Calculated properties

| compound | symmetry | system | theory | remark | result | experiment |
|---|---|---|---|---|---|---|
| orthorhombic Ca₂CuO₃ | Immm, #71 | - | rev-vdW-DF2 | - | cell volume per atom 12.4 Å³ per atom | volume = 12.56 Å³/atom (diffraction) |
| berthierite (FeSb₂S₄) | - | - | r2SCANh | - | θ_Debye 243 K | Debye temperature = 247 K (orthorhombic berthierite, ceramic, calorimetric, heat capacity below 6 K) |
| SiB6 | Pm-3m | - | optB86b-vdW | from a calculation that gave no moduli | stiffness matrix element C11 403 GPa; stiffness matrix element C12 23.9 GPa; stiffness matrix element C13 23.9 GPa; stiffness matrix element C33 403 GPa; stiffness matrix element C44 -9.2 GPa; stiffness matrix element C66 -9.2 GPa | - |
| tetragonal PbO | P4/nmm, #129 | r2SCAN+rVV10 optimized structure | DFT (r2SCAN) | - | high-frequency dielectric constant ε∞ 6.03 | - |